Calculated properties

crystal; space group; theory; remark; theoretical energy band gap [eV]; measured
tetragonal BaCaPt; #129; r²SCAN+rVV10; -; 0.0; -
hexagonal Mg4TeS3; #187; HSE; -; 1.6; -
rhombohedral Na2HfBr6; #148; DD-RSH-CAM with spin-orbit coupling; -; 5.9; -
trigonal Ti(SO3)(SO4); #143; r²SCAN; -; 2.7; -
1T-NiTe2; -; GGA-PBE; -; 0.0; band gap = 0 eV (a metal, no gap)
monoclinic TlAlI4; #11; HSE; -; 3.7; -
Sc2CBr2; R-3m; HSE; -; 1.5; -
monoclinic AgOF; #14; HSE; -; 1.2; -
cubic Ba2PtTiO6; #225; HSE; -; 2.5; -
hexagonal LaPdAs; #194; r²SCAN+rVV10; -; 0.0; -
tetragonal Li2WO4; #122; PBE0; -; 7.4; Li2WO4 (R-3): optical gap = 4.1 eV (direct allowed Tauc fit, UV-Vis Kubelka-Munk Tauc plot)
tetragonal LiBeAs; #129; r²SCAN+rVV10; -; 1.4; -
HoAgPb; P63mc; r²SCAN; 4f levels left out; 0.0; -
rhombohedral ThZnAsN; #166; HSE06+D3; -; 1.4; -
monoclinic K2Hf3Se6; #12; GGA-PBE; -; 0.0; -
C49 HfSi2; #63; GGA-PBE; -; 0.0; band gap = 0 eV (metallic, no gap)
monoclinic SrZrGe2O7; #5; HSE; -; 5.8; -
hexagonal DyCoSi3; #187; HSE; 4f levels left out; 0.0; -
monoclinic Ca2Zr5N8; #12; HSE; -; 0.2; -
orthorhombic NaBaSb; #62; r²SCAN+rVV10; -; 1.2; -
cubic Rb3NaMg4H12; #229; HSE; -; 3.4; -
tetragonal NaLaVO4; #129; HSE; -; 2.9; -
orthorhombic K2PdO2; #71; HSE; -; 3.4; -
LiBaHTe; P3m1; HSE; -; 3.2; -
tetragonal Na2CdBr2F2; #139; HSE; -; 4.4; -
cubic Mg3HgTe4; #215; HSE; -; 1.8; -
monoclinic C5H3O4; #14; DD-r²SCANH; -; 6.5; -
WS2Cl2; C2/m; HSE; -; 1.9; -
1T-Sc2CCl2; -; GW (G0W0 from r²SCAN); -; 2.0; -
orthorhombic TlCuBeSe2; #66; HSE; -; 1.5; -
rocksalt MgSe; -; r²SCAN+rVV10; -; 2.5; MgSe (zinc blende, F-43m): band gap = 4.05 eV (300 K)
WB2P4; P63mc; HSE06 with spin-orbit coupling; -; 0.0; -